First-principles data

[PET-MAD-S 1.6 (machine-learned potential)] Ti2SiGe (C2/m, No. 12): formation energy = -0.51 eV per atom
[DFT-PBE] InGa2AlO6 (Cm, No. 8): electron effective mass = 0.25 electron masses
[WC] zirconium silicon telluride (ZrSiTe), sheet: work function = 4.74 eV
[DFT-PBE] Hg2ZnS3 (C2, No. 5): volume = 25.3 Å³ per atom
[DFT-PBEsol] NiAg3 (Pm-3m, No. 221) (remark: doubtful): density of states within about 0.2 eV of the Fermi level = 0.512 states/eV per atom
[DFT-r2SCAN] HfBr2, sheet: mean distance to the nearest neighbour = 2.750 Å, height between the outermost atoms = 4.143 Å, lattice constant a = 3.422 Å, lattice constant b = 6.390 Å, mean distance from the Hf site to its 10 nearest neighbours = 2.943 Å
[DFT-PBEsol] RuCu2Al6 (I4/mmm, No. 139), biaxially strained by +1.5% in the (001) plane: strain normal to the (001) plane = -1.440 %
[DFT-HSE06] LiAsCr4O8 (Imm2, No. 44): magnetic moment = 0.00 μB per atom
[rev-vdW-DF2] SnPtS2Se2 (P-3m1, No. 164) (remark: doubtful: the gap is so narrow that the bands may be inverted): electron effective mass = 0.33 electron masses
[HSEsol] LaY2AlO6 (P3m1, No. 156), at the lattice parameters of LaY2ScO6: calculated smallest direct gap = 4.432 eV
[PET-MAD-S 1.6+D3(BJ) (machine-learned potential)] Al5Sb4As (I-4, No. 82): elastic constant C44 = 40.08 GPa, Poisson's ratio (Hill average) = 0.269, Vickers hardness (empirical estimate) = 4.555 GPa, longitudinal speed of sound in a polycrystal = 4.776 km/s, transverse speed of sound in a polycrystal = 2.685 km/s, elastic Debye temperature = 294.1 K
[SCAN] NiPt (R-3m), no spin: calculated band gap = 0.00 eV; vs expt.: Pt0.5Ni0.5 (alloy, disordered fcc, Fm-3m): band gap = 0 eV (a metal, no gap)
[DFT-PBE] Li2PdSe2 (Immm): formation energy = -0.80 eV per atom
[DFT (LDA)] MgZnIn4O8 (F-43m, No. 216) (remark: doubtful): hole mass (harmonic mean over directions) = 1.585 m_e
[SevenNet-0 (machine-learned potential)] CaCd2As2 (P-3m1): volume = 25.0 Å³ per atom; vs expt.: volume = 23.99 Å³/atom (diffraction)
[PET-OMat-S+D3(BJ) (machine-learned potential)] In2GaAlN4 (P1), P1 order with 67% unlike pairs: formation energy = -0.47 eV per atom
[GW (G₀W₀@LDA)] hafnium oxide (HfO2) (P42/nmc, No. 137), biaxially strained by -3.6% in the (100) plane: calculated band gap = 6.20 eV; vs expt.: unstrained HfO2 (phase not stated): band gap = 5.5 eV (approximate)
[vdW-DF2] RhCo (R-3m, No. 166): density of states within about 0.2 eV of the Fermi level = 1.482 states/eV per atom, mean Fermi velocity = 3.569 10⁵ m/s, spin polarisation near the Fermi level = -32.68 %, largest spin moment on one atom = 1.806 μB
[DFT (LDA)] ScTeCl, sheet, uniaxial strain of +2% parallel to the shortest primitive vector: electron effective mass = 0.87 electron masses
[DFT-PBE] Li2PdO2 (Immm): lowest optical phonon at the zone centre (negative if imaginary) = 209.8 cm⁻¹, mean electronic relative permittivity = 5.394, long-wavelength refractive index (mean over directions) = 2.322
[DFT-PBEsol] SnSi4C5 (I-4m2): volume = 11.3 Å³ per atom
[PBE0] Ba2LaRuO6 (R-3, No. 148): magnetic moment = 0.30 μB per atom
[DFT (LDA)] Cd3B2Pb3C2 (P-6m2, No. 187), at the lattice parameters of Cd3B2Ge3C2: density of states within about 0.2 eV of the Fermi level = 0.302 states/eV per atom
[DFT-PBEsol] delafossite LuAgO2: electron effective mass = 0.50 electron masses
[DFT-PBEsol] cubic lead titanate (remark: doubtful): electron effective mass = 0.65 electron masses
[optB88-vdW] Y3TaO7 (C2221), +2% uniaxial strain along [010]: hole mass (harmonic mean over directions) = 1.829 m_e
[DFT-PBEsol] fcc copper, at 6 GPa: density of states within about 0.2 eV of the Fermi level = 0.290 states/eV per atom, mean Fermi velocity = 11.08 10⁵ m/s, Drude plasma energy (mean over directions) = 9.261 eV, resistivity times mean free path, ρλ (mean over directions) = 6.391 10⁻¹⁶ Ω m²; vs expt.: Cu (Fm-3m) at ambient pressure: plasma energy = 8.76 eV (Drude fit to optical data)
[PET-OMAD-S (machine-learned potential)] MgW2 (Fd-3m, No. 227) (remark: without LO-TO splitting): highest zone-center phonon = 251 cm⁻¹
[PET-OMAD-S+D3(BJ) (machine-learned potential)] yttrium chloride (YCl3) (R-3, No. 148), at 1 GPa: volume = 26.4 Å³ per atom; vs expt.: YCl3 (C2/m) at ambient pressure: volume = 31.05 Å³/atom (diffraction)
[PW91] NiCuAl2 (Imm2), +0.5% uniaxial strain along [001]: density of states within about 0.2 eV of the Fermi level = 0.373 states/eV per atom, mean Fermi velocity = 6.841 10⁵ m/s
[GW (G₀W₀@PBE)] lithium zirconium nitride (Li2ZrN2) (P-3m1, No. 164), under uniaxial strain of +1.5% in the [11-20] direction: calculated smallest direct gap = 3.332 eV
[DFT-HSE06] lanthanum lutetium oxide (LaLuO3) (P3m1, No. 156), biaxially strained by -0.8% in the (0001) plane: calculated band gap = 5.74 eV; vs expt.: LaLuO3 (Pnma): optical gap = 5.6 eV (at an unstated temperature, on a single crystal)